First-principles data

Within AM05, orthorhombic CaAl2HfO6 (calcium aluminum hafnium oxide) (Imm2) (remark: doubtful: it includes the strain energy of another functional's geometry) is found to have a ΔHf of -3.25 eV atom⁻¹.
SrAlSiH (P3m1) was studied in optB88-vdW, where its average volume per atom equals 19.1 Å³ per atom.
cubic PbHfO3 (Pm-3m) (relaxed from Pmmm) was studied in vdW-DF-cx, where its average volume per atom equals 14.1 Å³ per atom. In experiments on PbHfO3 (Pbam), the volume is 14.10 Å³/atom (100 K, diffraction).
rhombohedral BaHfNCl (R3m) was studied in PET-MAD-S 1.6 (machine-learned potential), where its average volume per atom equals 19.9 Å³ per atom.
Within LDA, trigonal TiSi3C4 (P3m1) (-1.5% [11-20] uniaxial strain) is found to have a theoretical minimum direct energy gap of 1.025 eV.
trigonal Fe-Pt-Ni compound Fe2PtNi (P3m1) (in the Ru2PtNi lattice) was studied in PW91, where its net magnetic moment μ equals 1.66 μB per atom.
A two-dimensional structure of HfSeTe was studied in r2SCAN (remark: doubtful: it includes the strain energy of another functional's geometry), where its ΔHf equals -1.25 eV atom⁻¹.
β-Si3N4 (biaxially strained by -1% in the (0001) plane) was studied in GFN1-xTB (tight binding), where its average volume per atom equals 11.2 Å³ per atom. When unstrained Si3N4 (P63/m) is measured, the volume is 10.40 Å³/atom (295 K, diffraction).